First-principles data

r2SCAN+D3(BJ) gives a sheet of monoclinic GaTe [C2/m] (1 layer) an average nearest-neighbor distance of 2.540 Å, a z_max − z_min of the atomic positions of 5.400 Å, an a-axis lattice constant of 4.084 Å and a length of lattice vector b of 23.46 Å.

DFT-PBE predicts that C54 titanium disilicide has a formation enthalpy of -0.56 eV/atom. When it is measured, the formation enthalpy is -171 kJ/mol (solute-solvent drop calorimetry).

optB88-vdW predicts that a neutral W-site vacancy (VW) in WP (tungsten phosphide) [P-6m2] (36-atom simulation cell, W-rich chemical potentials) (remark: doubtful: it includes the strain energy of another functional's geometry) has a defect formation enthalpy ΔHf of 0.43 eV.

DFT-PBE predicts that BaSrAl7Ga [Cm] has a density ρ of 3.510 g/cm^3, an average nearest-neighbor distance of 2.815 Å, an a-axis lattice constant of 12.17 Å, a length of lattice vector b of 4.509 Å, a lattice parameter c of 8.998 Å and a β angle of the conventional unit cell of 112.1 °.